DFT results

According to r2SCAN+U, Sr₁₆Cu₇WO₂₈ (P1, triclinic) has a volume per atom of 14 A^3/atom.
At the r²SCAN level, ScNbNi₆ (Pmm2, orthorhombic) shows a volume per atom of 12 A^3/atom.
At the r²SCAN level, Ta₄AlC₃ MAX phase shows a volume per atom of 13 A^3/atom. In experiments on it, the volume is 12.64 Å³/atom (293 K, diffraction).
According to r²SCAN, scandium niobate (ScNbO₄) (Cmc2₁, orthorhombic) has a volume per atom of 13 A^3/atom.
At the r2SCAN+rVV10 level, ScIn₂S₄ (Imma, orthorhombic) shows a volume per atom of 23 A^3/atom.
According to r2SCAN+U, Dy₂BiFeO₇ (Imma, orthorhombic) has a volume per atom of 13 A^3/atom.
At the r²SCAN level, Tl₂Pt₂O₇ pyrochlore shows a volume per atom of 12 A^3/atom.
At the r²SCAN level, Cu₂SiSe₃ (Cc, monoclinic) shows a volume per atom of 21 A^3/atom.
At the r²SCAN level, Ti₅NbMn₄ (P4/mmm, tetragonal) shows a volume per atom of 14 A^3/atom.
At the GGA-PBEsol level, LaTi₇Ta₈C₁₆ (P1̄, triclinic) shows a volume per atom of 11 A^3/atom.
At the r2SCAN+rVV10 level, KPrTe₂ (R3̄m, rhombohedral) shows a volume per atom of 37 A^3/atom. Experimentally, it has a volume of 37.21 Å³/atom (diffraction).
At the r²SCAN level, Na₃Mg₂SbS₆ (C2/m, monoclinic) shows a volume per atom of 20 A^3/atom.